Calculated properties

Task: estimate the HSE06 result for tetragonal Tl2SeI4 (I4/mmm).
Answer: calculated widest gap near the Fermi level 2.014 eV and calculated gap between filled and empty levels 2.014 eV

Task: estimate the HSE06 result for Rb3OI (Pm-3m).
Answer: calculated widest gap near the Fermi level 1.709 eV and calculated gap between filled and empty levels 1.709 eV

Task: estimate the r2SCAN+D3(BJ)-ATM result for a neutral fluorine vacancy in cubic LuF3 (Pm-3m) (32-atom supercell).
Answer: calculated widest gap near the Fermi level 4.465 eV and calculated gap between filled and empty levels 1.066 eV

Task: estimate the PBE0 result for rhombohedral MgCd3Zn2O6 (R3).
Answer: calculated widest gap near the Fermi level 2.471 eV and calculated gap between filled and empty levels 2.471 eV

Q: What does HSE06 give for a germanium-for-aluminum substitution in orthorhombic ScAlN2 (Pmc21) (1 in every 8 substituted)?
A: The calculated widest gap near the Fermi level is 2.932 eV and the calculated gap between filled and empty levels is 0.000 eV.

Q: What does PBEsol give for thoreaulite (Ta2SnO6)?
A: The calculated widest gap near the Fermi level is 2.171 eV and the calculated gap between filled and empty levels is 2.171 eV.

Q: What does HSE06 give for a potassium-for-mercury substitution (site 2 of 2) in triclinic Hg2Mo2O7 (P-1) (1 in every 8 substituted)?
A: The calculated widest gap near the Fermi level is 1.204 eV, the calculated gap between filled and empty levels is 1.134 eV, the net spin moment of the cell is 1 μB and the largest spin moment on one atom is 0.269 μB.

Q: What does r²SCAN give for a neutral Ga-on-In antisite in InGa3P2As2 (P3m1) (32-atom cell)?
A: The calculated widest gap near the Fermi level is 0.993 eV and the calculated gap between filled and empty levels is 0.993 eV.

Q: What does DD-r2SCANH give for CaSeO4 (Cmce)?
A: The calculated widest gap near the Fermi level is 8.245 eV and the calculated gap between filled and empty levels is 8.245 eV.

Q: What does r²SCAN give for a cadmium-for-lithium substitution (site 2 of 2) in defect antifluorite Li6CoO4 (1 in every 24 substituted)?
A: The calculated widest gap near the Fermi level is 0.655 eV and the calculated gap between filled and empty levels is 0.549 eV.

Task: estimate the r²SCAN result for a selenium-for-phosphorus substitution (site 1 of 6) in monoclinic Ga7P6As (Cm) (1 in every 12 substituted).
Answer: calculated widest gap near the Fermi level 1.633 eV and calculated gap between filled and empty levels 0.000 eV

Task: estimate the PBEsol result for a neutral cesium vacancy in tetragonal CsMg4As3 (P4/mmm) (32-atom supercell).
Answer: calculated widest gap near the Fermi level 1.123 eV and calculated gap between filled and empty levels 0.000 eV

Q: What does B1WC give for a tellurium-for-selenium substitution in monoclinic Cu2HgGeS3Se (Cm) (1 in every 4 substituted)?
A: The calculated widest gap near the Fermi level is 0.950 eV and the calculated gap between filled and empty levels is 0.950 eV.

Q: What does PBEsol+U give for N substituting for O (2-fold site) in UH2O4 (Cmce) (1 in 24)?
A: The calculated widest gap near the Fermi level is 2.465 eV and the calculated gap between filled and empty levels is 0.417 eV.

Task: estimate the r2SCAN+rVV10 result for a silicon-for-oxygen substitution (site 2 of 5) in beta-MgMoO4 (1 in every 32 substituted).
Answer: calculated widest gap near the Fermi level 1.469 eV and calculated gap between filled and empty levels 0.773 eV
In experiments on undoped MgMoO4 (C2/m), the band gap is 4.97 eV (single crystal, optical absorption edge).

Task: estimate the HSE06 result for an iron-for-platinum substitution in a sheet of PtS2 (Fe doping level: 8.33%) (remark: doubtful: the cells may be in different spin or electronic states, so their differences needn't come from the stated change).
Answer: calculated widest gap near the Fermi level 1.916 eV and calculated gap between filled and empty levels 1.916 eV

Task: estimate the r2SCAN+rVV10 result for a neutral oxygen vacancy in monoclinic RbTlO (C2/m) (36-atom supercell).
Answer: calculated widest gap near the Fermi level 0.967 eV and calculated gap between filled and empty levels 0.718 eV

Task: estimate the GW (G₀W₀@r2SCAN) result for tetragonal Sr4GeS5 (I4) (remark: doubtful: the cell's symmetry or starting geometry may have kept it from a lower structure).
Answer: calculated widest gap near the Fermi level 3.605 eV and calculated gap between filled and empty levels 3.605 eV

Task: estimate the HSE06 result for a ruthenium-for-aluminum substitution in 2H-CuAlO2 (P63/mmc) (Ru doping level: 5.56%) (remark: doubtful).
Answer: calculated widest gap near the Fermi level 2.292 eV

Task: estimate the GW (G₀W₀@r2SCAN) result for a neutral selenium self-interstitial in cubic Y2MnSe4 (Fd-3m) (28-atom supercell).
Answer: calculated widest gap near the Fermi level 1.605 eV and calculated gap between filled and empty levels 1.605 eV

Task: estimate the HSE06 result for a neutral arsenic-on-indium antisite defect (site 3 of 6) in rhombohedral In6AlAs6Sb (R3m) (42-atom supercell).
Answer: calculated widest gap near the Fermi level 0.307 eV, calculated gap between filled and empty levels 0.307 eV, net spin moment of the cell 0.000 μB and largest spin moment on one atom 0.000 μB

Q: What does HSE06 give for a bismuth-for-arsenic substitution in monoclinic Mg2Si2P3As (C2) (1 in every 8 substituted)?
A: The calculated widest gap near the Fermi level is 1.770 eV and the calculated gap between filled and empty levels is 1.770 eV.

Task: estimate the HSE06 result for a rhenium-for-silicon substitution in 3C-SiC (1 in every 27 substituted) (remark: doubtful: the moment doesn't fit the electron count, so bands are partly filled on this k-mesh).
Answer: calculated widest gap near the Fermi level 0.947 eV, calculated gap between filled and empty levels 0.000 eV, net spin moment of the cell 1.75 μB and largest spin moment on one atom 0.952 μB
In experiments on undoped SiC (F-43m), the band gap is 2.3 eV.

Task: estimate the MS-B86bl result for a neutral scandium vacancy in monoclinic YScGa2N4 (P2/m) (32-atom supercell).
Answer: calculated widest gap near the Fermi level 1.978 eV and calculated gap between filled and empty levels 0.000 eV